Computed values

| Compound | Symmetry | Case | Functional | Remark | Result | expt. |
|---|---|---|---|---|---|---|
| orthorhombic CuInTe₂ (copper indium telluride) | Pmn2₁ | - | PBEsol | - | Debye characteristic temperature from elastic data 186.0 K | CuInTe2 (chalcopyrite, I-42d): Debye temperature 195 K |
| ZrAgAl | P-6m2 | +1.5% uniaxial strain along [0001], other dimensions held | PBEsol | without LO-TO splitting | highest optical phonon frequency at Γ 310 cm^-1 | - |
| trigonal In₅GaAs₃Bi₃ | P3m1 | - | LDA | - | theoretical E_gap 0.00 eV | - |
| Ir5Pt | Cmmm | - | vdW-DF2 | without LO-TO splitting | highest optical phonon frequency at Γ 165 cm^-1 | - |
| monoclinic HgCu₂GeS₂Te₂ | C2 | - | MACE-MPA-0 (machine-learned potential) | - | B0 46 GPa | - |
| orthorhombic Mo₆B₃C | Amm2 | -1.5% (001) biaxial strain | OFR2 | - | V/N 11.1 Å3/atom | - |
| hexagonal AlScCO | P6₃mc | -1.6% [11̄00] uniaxial strain | r2SCAN | - | lowest q = 0 optical phonon frequency ν_opt (minus sign if imaginary) 128.8 cm^-1; mean κ_lat (T = 300 K) 30.61 W/(m·K); κph(300 K) perpendicular to the c axis 32.55 W/(m·K); c-axis component of the lattice thermal conductivity tensor at 300 K 26.73 W/(m·K); κl,avg (300 K, no isotope scattering) 30.64 W/(m·K) | - |
| Zn4SnSe5 | I4/mmm | on the lattice of Cd4SnSe5 | PBEsol | - | near-Fermi-level density of states (DOS, window half-width ≈ 0.2 eV) 0.222 states/eV per atom | - |
| Rb2TeO4 | I4/mmm | - | HSE06 | - | B0 57 GPa | - |
| monoclinic intermetallic Ca₄PtPd | C2/m | - | PBEsol | - | average nearest-neighbor distance at the 3-coordinate Ca site 2.820 Å | - |
| trigonal Zn₇CdS₇Se | P3m1 | - | LDA | - | effective mass of electrons 0.14 m₀ | - |
| Al4CO4 | Cmc21 | +0.5% biaxial strain in the (001) plane | r2SCAN | without LO-TO splitting | highest optical phonon frequency at Γ 913 cm^-1 | - |
| HfSi2GeSe8 | Cmm2 | - | LDA | - | formation enthalpy -0.31 eV per atom | - |
| hexagonal BaHgO₂ (barium mercury oxide) | P6₃/mmc | - | MACE-MPA-0 (machine-learned potential) | - | V/N 24.8 Å3/atom | BaHgO2 (P6322): volume 20.59 Å³/atom (diffraction) |
| cubic Rb₂LiTlCl₆ (rubidium lithium thallium chloride) | Fm3̄m | at the lattice parameters of Cs₂LiTlCl₆ | LDA (VWN) | - | theoretical E_gap 1.44 eV | - |
| tetragonal intermetallic TiPt₂ | I4/mmm | - | MS-B86bl | - | V/N 15.4 Å3/atom | - |